DFT results

Bi₃O₁₁Os₃ (Pn3̄, cubic)
functional: r2SCAN
formation energy from the elements: -1.2 eV per atom

InSbS3 (R-3m)
functional: r²SCAN+rVV10
average volume per atom: 23 Å3/atom

AlInMgO₈Zn₄ (Pm, monoclinic)
functional: r2SCAN
calculated minimum direct band gap: 1.75 eV

CaPbSnSe3 (P3m1)
functional: r²SCAN+rVV10
shear modulus μ: 31 GPa
Young's modulus: 79 GPa

Rb2ZnSiTe4 (I-42m)
functional: HSE06
formation energy from the elements: -0.7 eV per atom

B₄TaZr (P6/mmm, hexagonal), spin-orbit: if heavy
functional: the Boltzmann equation for a metal (r²SCAN, scaled by Ziman's formula, with PBEsol's spin-orbit correction)
phonon-limited resistivity at 77 K from the Ziman formula (r2SCAN, including any spin-orbit correction): 0.56 μΩ·cm

Na₃Se₇Zr₄ (C2/m, monoclinic), (102̄) face
functional: r2SCAN
WF: 3.3 eV

F₃N (I23, cubic)
functional: r²SCAN+rVV10
average volume per atom: 16 Å3/atom

Ge2Te3 (P63/mcm), no spin
functional: r²SCAN+rVV10
ρ: 5.17 g/cc
energy of cohesion: 3.14 eV per atom

FeNi₂S₂ (C2, monoclinic)
functional: r2SCAN
incompressibility: 120 GPa

αII-O₅PV
functional: r²SCAN+rVV10
average volume per atom: 11 Å3/atom
experiment: O5PV (Pnma): volume = 11.87 Å³/atom (diffraction)

Ca3Fe2O7 (P21)
functional: HSE06
calculated minimum direct band gap: 0.62 eV